Computed values

NaNO3 in R3m by DFT-PBE -> static permittivity 7.8 [expt.: NaNO3 (R-3c): static permittivity 5.2 (293 K)]
RuFe2Pd in #123, +1.5% isotropic strain within the (100) plane by DFT-PBEsol (remark: not the ground state) -> volume 13.1 Å³ per atom
wurtzite BeO in #186, +1% biaxial strain parallel to (0001), zero out-of-plane strain by DFT-PBEsol -> energy relative to the unstrained cell 2.145 meV/atom, mean in-plane stress, positive in tension 5.379 GPa
B1 NaI by DFT (LDA) -> volume 31.1 Å³ per atom [expt.: volume 33.90 Å³/atom (diffraction)]
MnP-type NiSi in Pnma by DFT-r2SCAN -> energy of formation -0.48 eV per atom [expt.: formation enthalpy -89.6 kJ/mol, or -0.464 eV/atom (298 K)]
Pd3In2PCl in #160 by DFT-PBEsol -> density of states within about 0.2 eV of the Fermi level 0.352 states/eV per atom
Au2SO4 in #70 by PBE+D3(BJ) -> mean electron mass 0.80 electron masses
Cd2AsI in #166 by DFT-r2SCAN -> density of states within about 0.2 eV of the Fermi level 0.206 states/eV per atom, mean Fermi velocity 5.468 10⁵ m/s
PdSe in #225 by WC -> density of states within about 0.2 eV of the Fermi level 0.579 states/eV per atom, mean Fermi velocity 9.390 10⁵ m/s, shear modulus (Hill average) 26.13 GPa, Young's modulus (Hill average) 73.38 GPa, elastic constant C11 248.5 GPa, elastic constant C12 67.52 GPa
Ce2BiO2 in I4/mmm by DFT-PBEsol -> volume 20.2 Å³ per atom [expt.: volume 22.35 Å³/atom (diffraction)]
Mn3O4 in #43 by optB88-vdW -> largest spin moment on one atom 4.164 μB [expt.: Mn3O4 (I41/amd): ordered moment 4.2 μB (give or take 0.1, for Mn²⁺ on the tetrahedral site, the largest, at 10 K, by neutron diffraction, on a powder of the natural mineral)]
Co3Pd5Ni2 in P3m1, at 5 GPa by DFT-PBE -> net moment 0.84 μB per atom
Nb3WCo12 in P4/mmm by revPBE -> calculated band gap 0.00 eV
TiNbRu2 in #51 by DFT-PBE -> density of states within about 0.2 eV of the Fermi level 0.660 states/eV per atom
SnGeS2 in #166 by DFT-PBEsol -> volume 21.3 Å³ per atom
Li6CoMnN4 in #23, +0.75% isotropic strain within the (001) plane by DFT-PBEsol (remark: doubtful) -> density of states within about 0.4 eV of the Fermi level 0.405 states/eV per atom, energy relative to the unstrained cell 0.820 meV/atom, mean in-plane stress, positive in tension 2.432 GPa
MgZnO2 in #156, +0.5% isotropic strain within the (0001) plane by DFT-PBE -> static permittivity 8.0
HfZrTi2O8 in Pmmm, +2% biaxial strain in the (001) plane by HSEsol -> calculated smallest direct gap 3.267 eV
In2Ge2O7 in #227, +1.2% isotropic strain within the (001) plane by HSE06@PBE -> calculated smallest direct gap 2.826 eV [expt.: unstrained In2Ge2O7 (C2/m): band gap 4.43 eV]
hexagonal La2O3, +0.8% isotropic strain within the (0001) plane by DFT-r2SCAN -> energy relative to the unstrained cell 1.395 meV/atom, mean in-plane stress, positive in tension 1.794 GPa
SrZrO3 in Pnma, +1.5% uniaxial strain along [010], other dimensions held by rev-vdW-DF2 -> calculated smallest direct gap 3.662 eV
BaInO2I in #63 by SevenNet-0 (machine-learned potential) (remark: without LO-TO splitting) -> top optical phonon 494 cm⁻¹
HfSnSe2S2, isolated sheet, in-plane uniaxial ε = -0.8%, ⊥ shortest lattice translation by TPSS (remark: doubtful) -> work function 6.09 eV
Zr2HfO6 in #164 by AM05 -> hole mass (harmonic mean over directions) 0.708 m_e